Computed values

* SrSc2SnO6 (space group #155): PBE0 computed electronic band gap 3.54 eV
* ZrMnAu (space group #12), (010) plane strained biaxially by -1%: PBEsol computed electronic band gap 0.00 eV
* ZrMo3Te8 (space group Pm), +2.4% uniaxial strain along [001], other dimensions held: r2SCAN computed electronic band gap 0.00 eV
* NaI (space group Fm-3m): PBEsol+D3(BJ) computed electronic band gap 3.62 eV; vs experiment: band gap 5.89 eV
* WMoGeSi3 (space group #38): WC computed electronic band gap 0.00 eV
* In4Ga2As3Sb3 (space group #156): PBE computed electronic band gap 0.00 eV
* Mn3Pt (space group #221): PBE (remark: not the ground state) computed electronic band gap 0.00 eV; vs experiment: band gap 0 eV (cubic L1_2, metallic, no gap)
* B2 cobalt aluminide, +2.25% [001] uniaxial strain, lateral dimensions fixed: PBEsol computed electronic band gap 0.00 eV; vs experiment: unstrained CoAl (Pm-3m): band gap 0 eV (metallic, no gap)
* WMoO6 (space group P4/n): r2SCAN computed electronic band gap 1.20 eV
* Ga2AsSb (space group R3m), on the lattice of In2AsSb: HSE03 computed electronic band gap 0.00 eV; vs experiment: unstrained GaAs0.5Sb0.5 (alloy, F-43m): band gap 0.81 eV
* Hf2Ru2VN5 (space group #139): LDA computed electronic band gap 0.00 eV
* Ti2HfCN2 (space group #156), +3% uniaxial deformation along [0001]: PBE+SOC computed electronic band gap 0.00 eV
* SnCdSe2 (space group #160): GLLB-SC computed electronic band gap 1.39 eV
* rutile FeF2 (space group P42/mnm), on the lattice of MnF2: r2SCAN computed electronic band gap 1.10 eV
* Ga6AsN5 (space group #157), (0001) plane strained biaxially by -0.8%: HSE06@PBE computed electronic band gap 1.84 eV
* diamond (carbon), (001) plane strained biaxially by -0.5%: HSE06 computed electronic band gap 5.29 eV; vs experiment: C (diamond, Fd-3m): band gap 5.45 eV (undoped)
* GaBNAs (space group P3m1), at 1.5 GPa: rev-vdW-DF2 computed electronic band gap 0.00 eV
* Au2AgSn (space group P-6m2), -0.8% biaxial strain in the (0001) plane: r2SCAN computed electronic band gap 0.00 eV
* CaF2-type cobalt disilicide, (001) plane strained biaxially by +3%: PBE computed electronic band gap 0.00 eV
* WVS3Se (space group P3m1), +3% uniaxial strain along [11-20]: LDA computed electronic band gap 0.00 eV
* GaAl2BAs4 (space group #156): r2SCAN computed electronic band gap 0.27 eV
* HfCoB2 (space group #119): r2SCAN computed electronic band gap 0.00 eV
* tetragonal CsAuI3 (space group #139), (100) plane strained biaxially by +2.4%: PBE computed electronic band gap 0.72 eV; vs experiment: unstrained CsAuI3 (I4/mmm): band gap 1.31 eV
* WSTe, 2D sheet: PBEsol computed electronic band gap 1.38 eV
* Al4PAs2Sb (space group Pmm2), -1% uniaxial strain along [001]: PW91 computed electronic band gap 0.98 eV
* copper indium diselenide (CuInSe2) (space group #194): r²SCAN+D4 computed electronic band gap 0.64 eV; vs experiment: CuInSe2 (chalcopyrite, I-42d): band gap 1.04 eV
* HfZrMo4N6 (space group C2/m): r2SCAN computed electronic band gap 0.00 eV
* GaAlN2 (space group #156), +1.6% biaxial strain parallel to (0001), zero out-of-plane strain: HSE06@PBE computed electronic band gap 3.73 eV
* trigonal GST-147, (0001) plane strained biaxially by -2%: PBE0@PBE (remark: doubtful: the step to a band edge, which was taken from another method's bands, may not hold here) computed electronic band gap 0.86 eV; vs experiment: GeSb4Te7 (amorphous): optical gap 0.5 eV (film, optical transmission)
* Ru2B3 (space group P63/mmc), +1% biaxial strain in the (0001) plane, other dimensions held: PBEsol computed electronic band gap 0.00 eV
* CsCl-type CsI (space group Pm-3m): r2SCAN computed electronic band gap 4.49 eV; vs experiment: band gap 6.2 eV
* CsBiNb2O7 (space group #123): PBEsol computed electronic band gap 1.56 eV